Benchmark for Cs2SrV4O12 (P4/mmm)

Volume. Calculations give 19.69 Å³/atom with MACE-MPA-0 (machine-learned potential), 19.57 Å³/atom with SevenNet-0 (machine-learned potential), 18.24 Å³/atom with r2SCAN+rVV10, 18.54 Å³/atom with DFT (r2SCAN), 19.17 Å³/atom with TPSS, 18.34 Å³/atom with DFT (PBEsol), 19.11 Å³/atom with DFT (PBE), 19.23 Å³/atom with MACE-MPA-0+D3(BJ) (machine-learned potential) and 19.25 Å³/atom with PBE+U. Measurements give 18.41 Å³/atom (diffraction) and 18.40 Å³/atom (diffraction).

Lattice constant c. Calculations give 5.708 Å with PBE+U, 5.629 Å with DFT (r2SCAN), 5.581 Å with DFT (PBEsol) and 5.671 Å with DFT (PBE). In the lab it is 5.58 Å (diffraction) and 5.578 Å (diffraction).

Lattice constant a. Calculations give 7.928 Å with DFT (r2SCAN), 7.901 Å with DFT (PBEsol), 8.018 Å with DFT (PBE) and 8.065 Å with PBE+U. In the lab it is 7.916 Å (diffraction) and 7.918 Å (diffraction).